Crystal  Space group  System  experimental value  Method  Minimum direct G0W0 band gap (r2SCAN starting point) [eV]  Offset of the smallest direct gap above the band gap in G0W0 starting from r2SCAN [eV]
GeLiO5Ta  Cc  start: r²SCAN  -  G0W0@r²SCAN  6.12  0.00
AgAlC6Cs2  Amm2  -  -  G0W0@r²SCAN  5.29  0.37
BaBr3Cs  Cmcm  start: r²SCAN  -  G0W0@r²SCAN  7.27  0.00
Ruddlesden-Popper Ba2O4Pb  I4/mmm  start: r²SCAN  -  G0W0@r²SCAN  3.25  0.62
α-SSn  -  -  smallest direct gap 1.39 eV (alpha-SSn, orthorhombic Pnma, single crystal, 27 K, spectroscopic ellipsometry)  G0W0@r²SCAN  1.88  0.31
BaGeO4Sr  Pnma  start: r²SCAN  -  G0W0@r²SCAN  6.68  0.00
SrAgTeF  P4/nmm  start: r²SCAN  -  G0W0@r²SCAN  2.58  0.00
Si3O5(OH)2  C2  start: r²SCAN  -  G0W0@r²SCAN  9.78  0.04
AlKO8S2  P-3  -  -  G0W0@r²SCAN  10.10  0.18
Br2Pt2S  Pmmm  start: r²SCAN  -  G0W0@r²SCAN  1.99  0.45
F6SeSr  Fm-3m  -  -  G0W0@r²SCAN  8.13  0.00
Na5O8SV  P2_1  start: r²SCAN  -  G0W0@r²SCAN  7.59  0.10